First-principles data

compound; symmetry; case; method; volume [Å^3/atom]; lab value
Ir2NiSi; Pnma; -; DFT-PBE; 13.3; -
manganese niobium sulfide (MnNb₃S₆); P6₃22, hexagonal; -; r²SCAN+rVV10; 18.1; -
rubidium potassium palladium fluoride (RbKPd₂F₆); P4/mmm, tetragonal; -; DFT (r2SCAN); 15.7; -
Ti₂Ni₅Pt intermetallic; C2/c, monoclinic; -; DFT (r2SCAN); 12.1; -
rubidium lithium yttrium fluoride (Rb₂LiYF₆); Fm3̄m, cubic; -; DFT (r2SCAN); 15.5; -
cesium molybdenum telluride (CsMo₃Te₆); P1̄, triclinic; -; DFT (r2SCAN); 33.4; -
Rb2FeI4; P21; -; r²SCAN+rVV10; 42.3; -
LiPO3; I-42d; -; DFT (r2SCAN); 11.4; LiPO3 (P21/c): volume = 11.91 Å³/atom (diffraction)
magnesium ruthenium iridium silicide (Mg₂Ru₃Ir₂Si₃); R3̄m, rhombohedral; -; DFT (r2SCAN); 13.0; -
AcCuNb2O7; P2/m; -; DFT (r2SCAN); 14.8; -
LaCdSbO; P4/nmm, tetragonal; -; r²SCAN+rVV10; 22.7; -
chromium titanium sulfide (Cr₃TiS₆); Cmc2₁, orthorhombic; -; DFT (r2SCAN); 17.8; -
SrFe(SO₄)₂; P1̄, triclinic; -; r²SCAN+U; 12.8; -
ferric vanadate (FeVO₄); C222₁, orthorhombic; -; r²SCAN+U; 21.0; FeVO4 (Cmcm): volume = 11.86 Å³/atom (diffraction)
CsBi2BS5; P21/m; -; r²SCAN+rVV10; 25.4; -
cesium cobalt oxide (Cs₂CoO₃); Cmcm, orthorhombic; -; r²SCAN+U; 19.0; -
Zr₂CoAl₃ intermetallic; R3̄m, rhombohedral; -; DFT (r2SCAN); 16.7; -
lanthanum hafnium nitride (LaHf₂N₃); P3̄m1, trigonal; ISPIN = 1; DFT (r2SCAN); 13.4; -
ScHf₃AuZn intermetallic; P4mm, tetragonal; -; DFT (r2SCAN); 20.0; -
tephroite (manganese orthosilicate); -; -; DFT (r2SCAN); 11.5; volume = 11.62 Å³/atom (diffraction)
Bi2O3; R-3c; -; r²SCAN+rVV10; 15.8; Bi2O3 (P-421c): volume = 16.88 Å³/atom (diffraction)
BeClF; P2₁/c, monoclinic; -; r²SCANh; 19.3; -
hafnium cobalt antimonide (Hf₆CoSb₂); P6̄2m, hexagonal; -; DFT (r2SCAN); 20.4; -
rubidium lithium molybdenum chloride (Rb₂LiMoCl₆); P6̄m2, hexagonal; -; r²SCAN+U+rVV10; 26.0; -
LaCuO3; R-3c; -; r²SCAN+rVV10; 11.4; volume = 11.54 Å³/atom (diffraction)
Rb(HF)F·H₂O; P2₁, monoclinic; -; r²SCAN+rVV10; 11.5; -
CALYO (CaYAlO₄); I4mm, tetragonal; -; DFT (r2SCAN); 11.2; -
barium cobalt iron oxide (Ba₂CoFeO₆); P4mm, tetragonal; -; r²SCAN+U; 12.4; -
W2O4NCl; Pm; -; r²SCAN+D4; 15.7; -
niobium molybdenum sulfide (NbMo₆S₈); R3̄, rhombohedral; -; DFT (r2SCAN); 17.3; -
potassium copper arsenide (K₉Cu₂As₄); R3̄m, rhombohedral; -; DFT-PBE; 34.1; -
GdHSe₂; Cmc2₁, orthorhombic; -; r²SCAN+rVV10; 26.7; -